DFT results

[OFR2] Y4Al3GaO12 (P-1): volume per atom = 10.3 A^3/atom
[HSE06] Sr4PBiO (I4mm) (remark: without LO-TO splitting): highest optical phonon frequency at Γ = 313 cm^-1
[r²SCAN] NaLiSrSe2 (P3m1, #156): volume per atom = 25.8 A^3/atom
[PET-MAD-S 1.6 (machine-learned potential)] Tl3BiS4 (I4/mmm, #139): bulk modulus B_0 = 48 GPa
[SCAN] V2AlC (R3m, #160): volume per atom = 11.8 A^3/atom
[PBEsol] cubic Ca2Si: volume per atom = 29.8 A^3/atom
[PET-MAD-S 1.6+D3(BJ) (machine-learned potential)] Cs2SrCaCl6 (Fm-3m, #225): longitudinal sound speed in the polycrystalline material = 3.782 km s⁻¹, v_t (polycrystal) = 2.084 km s⁻¹, Θ_D (elastic) = 215.0 K
[PBEsol] SnO2 (I-4): density ρ = 3.496 g/cm³, average nearest-neighbour interatomic distance = 1.948 angstrom, lattice constant a = 10.01 angstrom, unit-cell parameter c = 5.712 angstrom, mean distance d_avg of the 4 nearest atoms from the Sn site = 1.950 angstrom; vs experiment: SnO2 (P42/mnm): density 7 g/cm³ (288 to 298 K)
[r²SCAN] cinnabar CdTe: volume per atom = 31.5 A^3/atom; vs experiment: CdTe (F-43m): volume 34.01 Å³/atom (diffraction)
[MACE-MPA-0+D3(BJ) (machine-learned potential)] BiSbAlS4Br (Cm) (remark: without LO-TO splitting): highest optical phonon frequency at Γ = 358 cm^-1
[r²SCAN] FeAuF6 (R-3, #148), on the lattice of RuAuF6: lowest q = 0 optical phonon frequency ν_opt (minus sign if imaginary) = 94.23 cm^-1
[PET-OMAD-S (machine-learned potential)] MgBe3O4 (P6_3mc, #186): elastic stiffness c44 = 100.4 GPa, highest Γ-point phonon frequency of the simulation cell = 822.5 cm^-1, formation energy referenced to the P63mc phases of BeO and MgO = 72.27 meV per atom, ν (Hill average) = 0.285, longitudinal sound speed in the polycrystalline material = 9.979 km s⁻¹, v_t (polycrystal) = 5.474 km s⁻¹
[PET-OMat-S (machine-learned potential)] GaSi3C3N (Pm, #6): volume per atom = 10.7 A^3/atom
[HSE06] Al2SeSTe (Cc), on the lattice of Ga2SeSTe: computed direct gap E_g,dir = 3.568 eV
[PBEsol+U] VInF3 (Pm-3m, #221): volume per atom = 14.5 A^3/atom
[HSE06] Cd3As2O8 (P-1) (remark: without LO-TO splitting): highest optical phonon frequency at Γ = 857 cm^-1
[PET-OMat-S (machine-learned potential)] SrAu2Sn2 (P2_1/m, #11): Voigt–Reuss–Hill shear modulus = 11.50 GPa, Hill-averaged Young's modulus = 32.37 GPa, ν (Hill average) = 0.408, longitudinal sound speed in the polycrystalline material = 2.836 km s⁻¹, v_t (polycrystal) = 1.120 km s⁻¹, Θ_D (elastic) = 127.5 K
[rSCAN] Hf3CB2 (I4/mmm, #139): density of states N(E) averaged over approximately E_F ± 0.2 eV = 0.399 states/eV per atom
[r²SCAN] VZn5 (Cmmm): lowest q = 0 optical phonon frequency ν_opt (minus sign if imaginary) = 123.2 cm^-1
[PET-MAD-S 1.6 (machine-learned potential)] Sr4Ir4AlGaSi2 (I4mm): v_t (polycrystal) = 2.425 km s⁻¹, Θ_D (elastic) = 277.4 K
[PBEsol] CoPSe (P2_13, #198): lowest q = 0 optical phonon frequency ν_opt (minus sign if imaginary) = 158.9 cm^-1
[PBEsol] Ba2Nb2O7 (C2/m): computed direct gap E_g,dir = 4.379 eV
[r²SCAN] MgAg3 (Pmmm, #47): volume per atom = 17.6 A^3/atom; vs experiment: MgAg3 (Pm-3m): volume 17.34 Å³/atom (diffraction)
[MACE-MPA-0 (machine-learned potential)] PtAl6 (C2/m, #12) (remark: without LO-TO splitting): highest optical phonon frequency at Γ = 316 cm^-1
[r²SCAN] stannite-type Cu2CdSnSe4, +4.5% uniaxial strain along [001], other dimensions held: elastic strain energy = 11.34 meV per atom, uniaxial stress σ (positive in tension) = 3.224 GPa
[PBEsol] HfZrMoIr (F-43m, #216): computed bandgap energy = 0.00 eV
[HISS] SrMn2As2 (P-3m1), on the lattice of SrMn2P2 (remark: doubtful: it relaxed to a cell whose proportions differ from the given one's by over 8%): lowest q = 0 optical phonon frequency ν_opt (minus sign if imaginary) = 101.8 cm^-1
[vdW-DF-cx] Sr2CuSn3 (Cm, #8): density of states N(E) averaged over approximately E_F ± 0.2 eV = 0.475 states/eV per atom
[HISS+SOC] Co2WSi3 (P-4m2): volume per atom = 13.0 A^3/atom
[LDA] half-Heusler NbRuSb: formation energy from the elements = -0.42 eV per atom
[PBEsol] Zn7Se6Te (R3m, #160): formation energy from the elements = -0.62 eV per atom
[PBEsol+SOC] RuNi8 (I4/mmm, #139): density of states N(E) averaged over approximately E_F ± 0.2 eV = 1.471 states/eV per atom, highest spin magnetic moment among all atomic sites = 1.040 μB, largest orbital moment magnitude on any atom = 0.041 μB